DFT results

DFT (PBEsol) predicts that ordered Ge0.75Sn0.25 (P-3m1) has a lattice constant a of 4.169 Å and a lattice constant c of 13.66 Å.
DFT (r2SCAN) gives a nanosheet of Se4SnTi (Pmn2_1) (4 ML) a density of states within about 0.2 eV of the Fermi level of 0.271 states/eV per atom.
DFT (PBE) predicts that a (001)-oriented surface of silver(I) selenide (Ag2Se) (P2_12_12_1) (15.4 Å thick film) has a mean distance to the nearest neighbour of 2.653 Å, a distance between the film's outermost nuclei of 14.80 Å and a shortest distance between two atoms of 2.539 Å.
DFT (PBEsol) predicts that BaSrSnTiO6 (Pmmm) has a mean distance from Sr to its 12 nearest neighbours of 2.828 Å.
DFT (PBE) gives a (100)-oriented surface of O6PbSrTiZr (I-4) (5.7 Å thick film) a mean distance to the nearest neighbour of 1.998 Å, a distance between the film's outermost nuclei of 4.628 Å and a shortest distance between two atoms of 1.748 Å.
DFT (r2SCAN) predicts that a (11-20)-oriented surface of CNNaO (R3m) (6.9 Å thick film) has a calculated band gap of 5.20 eV.
rSCAN predicts that Au4V (I4/m) has a magnetic moment of 0.45 μB per atom. In experiments on it, the saturation moment per atom is 0.184 μB (Ni4Mo type).
PBE0@PBE predicts that a (110)-oriented surface of zinc blende aluminium phosphide (17.4 Å thick film) has an electron affinity of 4.08 eV.
DFT (PBE) gives titanium(IV) sulfide (TiS2) (P6_3/mmc) (remark: doubtful) a density of states within about 0.2 eV of the Fermi level of 0.290 states/eV per atom.
DFT (PBE) predicts that a silicon substitutional on aluminum in Al2InN4Sc (R-3m) (x_Si = 12.5%) has a lattice constant a of 3.061 Å, a lattice constant c of 30.39 Å, a mean distance from the doped site to its 6 nearest neighbours of 2.018 Å and a change in volume per atom of -0.707 %.
DFT-LDA gives a (010)-oriented surface of ordered Hf0.5Zr0.5O2 (Pc) (10.1 Å thick film) an electron affinity of 3.89 eV.
DFT (r2SCAN) predicts that a zirconium substitutional on niobium in CoNbRu5Ta (Immm) (site fraction 1/4) has a density of states within about 0.4 eV of the Fermi level of 1.089 states/eV per atom.
PBE0@PBE gives a sheet of BN (P-6m2) (1 layer) a calculated band gap of 6.31 eV. Experiment gives BN (P-6m2) an optical gap of 5.83 eV (film, 1 layer, UV-vis absorption).
PBE+D3(BJ) gives a nanosheet of Mo3S4Se4W (R3m) (2 ML) a cleavage energy of 0.62 J/m².
BLYP+D3(BJ) predicts that the neutral fluorine interstitial in silicon diselenide (SiSe2) (Ibam) (Se-rich environment, 36 atoms per supercell) (remark: doubtful: it includes the strain energy of another functional's geometry) has a formation energy of -1.95 eV.
DFT (PBEsol) gives the (100) surface of TiMoGe2Si2 (C2) (6.3 Å film) a mean distance to the nearest neighbour of 2.544 Å, a distance between the film's outermost nuclei of 4.601 Å and a shortest distance between two atoms of 2.488 Å.